DFT results

MACE-MPA-0 (machine-learned potential) predicts that Ag₂NbOsO₆ in R3̄ has a lowest zone-center optical phonon frequency (negative if imaginary) of 65.37 cm^-1. HSE06@PBE predicts that cubic Ba₂BiTaO₆ (-1% uniaxial strain along [001]) has a calculated direct band gap of 3.830 eV. Experiment gives Ba2BiTaO6 (R-3) a band gap of 3.2 eV (film, 40 nm, optical absorption). r2SCAN predicts that ZrSiS in P4/nmm has a lowest zone-center optical phonon frequency (negative if imaginary) of 133.2 cm^-1. LDA predicts that TiWN in P31m has a DOS near E_F (about ±0.2 eV) of 0.409 states/eV per atom. rigid-ion Morse (force field) predicts that Ca₃Zr₂O₇ in I4/mmm has an atomic volume of 14 Å³ per atom. r2SCAN gives δ-AuSn in P63/mmc (+2% uniaxial strain along [11-20]) a unit cell dimension c of 5.598 angstrom, a volumetric mass density of 11.35 g/cm^3, a nearest-neighbor distance averaged over all atoms of 2.838 angstrom, a shortest Au–X distance (X in the first shell) of 2.799 angstrom, a longest Au–neighbour distance in the first coordination sphere of 2.887 angstrom and a mean transverse strain ε_trans of -0.875 %. Measurements on unstrained AuSn (NiAs type, P63/mmc) find a = 4.31, c = 5.5 Å (composition may deviate from nominal). Measurements on unstrained AuSn (P63/mmc) find a density of 11.833 g/cm³ (287.8 K, specific gravity of alloy at this composition). PBEsol predicts that MgGeN₂ in R3m (remark: doubtful: the gap is so narrow that the bands may be inverted) has a hole effective mass (harmonic mean over directions) of 0.289 m0. GW (G0W0 from PBEsol) predicts that half-Heusler HfNiSn in F-43m (-4.5% uniaxial strain along [111], other dimensions held) has a calculated E_gap of 0.6 eV. In the lab, HfNiSn (F-43m) shows a band gap of 0.49 eV (roughly, above 200 K, from the activation of conduction, on a single crystal). r2SCAN gives Te in Pm3̄m a lattice parameter a of 3.187 angstrom, a volumetric mass density of 6.548 g/cm^3 and a nearest-neighbor distance averaged over all atoms of 3.187 angstrom. Experimentally, Te (hcp) has a density of 6240 kg/m³, or 6.24 g/cm³. PBE gives C15 ZrZn₂ in Fd3̄m a DOS near E_F (about ±0.2 eV) of 1.304 states/eV per atom. AM05 gives VWMoSi₆ in Fmm2 (+6.75% shear strain between [100] and [010]) a calculated E_gap of 0.0 eV. r2SCAN gives ScSi2NbO8 in I-4m2 (-3.6% biaxial strain in the (110) plane, other dimensions held) a hole effective mass (harmonic mean over directions) of 2.348 m0, a ΔE vs. the undeformed cell of 51.80 meV per atom and a direction-averaged in-plane stress σ_ip (positive for tension) of -23.21 GPa. LDA gives In2CS in R3m (-2% biaxial strain in the (0001) plane) a ΔE vs. the undeformed cell of 10.27 meV per atom and a direction-averaged in-plane stress σ_ip (positive for tension) of -4.229 GPa. MACE-MPA-0 (machine-learned potential) gives NaCl-type ScS (+2% biaxial strain in the (001) plane, other dimensions held) a ΔE vs. the undeformed cell of 11.38 meV per atom and a direction-averaged in-plane stress σ_ip (positive for tension) of 4.759 GPa. PBEsol predicts that GeSi3C3Sn in P3m1 (-1% uniaxial strain along [1-100]) has an atomic volume of 14 Å³ per atom. MACE-MPA-0 (machine-learned potential) gives MnFeNi₂ in P4/mmm (-1% biaxial strain in the (001) plane) an atomic volume of 11 Å³ per atom. MACE-MPA-0 (machine-learned potential) predicts that Fe₂GaO₄ in Imma (-1.2% biaxial strain in the (001) plane) has an atomic volume of 11 Å³ per atom. rSCAN predicts that Ti₂PdZn in P4/mmm (+2% biaxial strain in the (001) plane) (remark: doubtful) has a ΔE vs. the undeformed cell of 3.134 meV per atom. PBE gives fcc Ni (spins alternating (001) planes) a maximum local spin moment of 0.143 Bohr magnetons and an energy with respect to the ferromagnetically initialized state of 56.20 meV per Ni atom. Measurements on Ni (Fm-3m) find an ordered moment of 0.6 μB (for Ni, reduced to saturation at 0 K). MACE-MPA-0 (machine-learned potential) gives MgB₂TiO₆ in R3̄ an atomic volume of 9 Å³ per atom. r2SCAN predicts that HfNb₃Se₅O₃ in Pmm2 (remark: doubtful: it includes the strain energy of another functional's geometry) has a heat of formation of -1.6 eV per atom. PBE gives Zn₃STe₂ in P3m1 an atomic volume of 27 Å³ per atom. GFN1-xTB (tight binding) gives 3R-MoS₂ (+2% uniaxial strain along [0001]) (remark: doubtful: it relaxed to a cell whose proportions differ from the given one's by over 8%) a calculated E_gap of 1.1 eV. PET-OMAD-S (machine-learned potential) gives ordered GaP₀.₄As₀.₄Sb₀.₂ in R3m (-1.5% biaxial strain in the (0001) plane) an atomic volume of 22 Å³ per atom.